First-principles data

With r2SCAN+rVV10, without spin-orbit coupling, over all directions, we obtain for zircon-type ScVO4 an electron effective mass of 1.14 m₀. Calculations on Mg2CdO3 (space group P-3m1) with HSE06 with spin-orbit coupling where it matters, over all directions yield an electron effective mass of 0.33 m₀. With r2SCAN+rVV10, we obtain for B1 ZnO an electron effective mass of 0.22 m₀. In experiments on ZnO (P63mc), the electron mass is 0.3 m_e. Calculations on beta-TaON (space group P21/c) with HSE06 with spin-orbit coupling where it matters, over all directions yield an electron effective mass of 0.96 m₀. With r2SCAN+rVV10, without spin-orbit coupling, over all directions, we obtain for ordered Mg0.5Zn0.5SiP2 (space group I-4) an electron effective mass of 0.35 m₀. With r2SCAN+U+rVV10, without spin-orbit coupling, over all directions, we obtain for perovskite TlCrO3 an electron effective mass of 0.38 m₀. With r2SCAN+rVV10, without spin-orbit coupling, over all directions, we obtain for SnWO4 (space group Pnna) an electron effective mass of 1.87 m₀. With HSE06 with spin-orbit coupling where it matters, over all directions, we obtain for BaSrInNbO6 (space group F-43m) an electron effective mass of 2.69 m₀. Calculations on ordered CaCd0.5Zn0.5S2 (space group I-42m) with r2SCAN, without spin-orbit coupling, over all directions yield an electron effective mass of 0.28 m₀. With r2SCAN, without spin-orbit coupling, over all directions, we obtain for stannite Cu2ZnGeS4 an electron effective mass of 0.20 m₀. With r2SCAN, over all directions, we obtain for Pb3TeO6 (space group C2/m) an electron effective mass of 0.46 m₀. Calculations on Zn2Ta2O7 (space group C2/m) with r2SCAN+rVV10 yield an electron effective mass of 1.33 m₀.